Computed values

PBE0 gives Hg5BeS3Se3 (P3m1) a theoretical energy band gap of 0.89 eV.
rSCAN predicts that BaLuCuTe3 (Cmcm) has a theoretical energy band gap of 0.78 eV.
HSE12s predicts that Sc3CoGa3Ge2 (P-62m) (ε_[1-100] = +1.5%, uniaxial) has a theoretical energy band gap of 0.00 eV.
GGA-PBEsol gives calcium hydride fluoride (CaHF) (F-43m) a theoretical energy band gap of 4.53 eV.
TM predicts that Nb2Ni (Fmmm) (lattice parameters set to Nb2Pd values) has a theoretical energy band gap of 0.00 eV.
HSE06 gives Ti3RuZn2 (P4/mmm) a theoretical energy band gap of 0.00 eV.
HSE06+D3(BJ) gives C18H10Se4 (P-1) (lattice parameters set to C18H10Te4 values) a theoretical energy band gap of 0.93 eV.
SOGGA11-X predicts that SrCdSCl2 (P2/m) has a theoretical energy band gap of 4.60 eV.
r²SCAN gives Cu4Cd2HfSnS8 (Amm2) a theoretical energy band gap of 0.73 eV.
LDA gives hexagonal Al4SiC4 (P = 3 GPa) a theoretical energy band gap of 1.22 eV. Measurements on Al4SiC4 (hexagonal wurtzite-type Al4SiC4, P63mc) at ambient pressure find a band gap of 2.5 eV (phase modulated spectroscopic ellipsometry).
LDA gives LiTaI6 (C2/m) a theoretical energy band gap of 0.74 eV.
mBJ gives SrAl2HfO6 (R32) a theoretical energy band gap of 5.12 eV.
r²SCAN gives W3Co2Al3 (P-62m) (-2.4% (11-20) biaxial strain) a theoretical energy band gap of 0.00 eV.
BLYP gives Rb2NaMnH6 (P-3m1) (remark: doubtful: the gap is so narrow that the bands may be crossed or inverted) a theoretical energy band gap of 0.12 eV.
HSE06 predicts that In5Al3P4Sb4 (R3m) has a theoretical energy band gap of 0.19 eV.
r²SCAN gives Ca2Sr2SiGe (P-4m2) a theoretical energy band gap of 0.63 eV.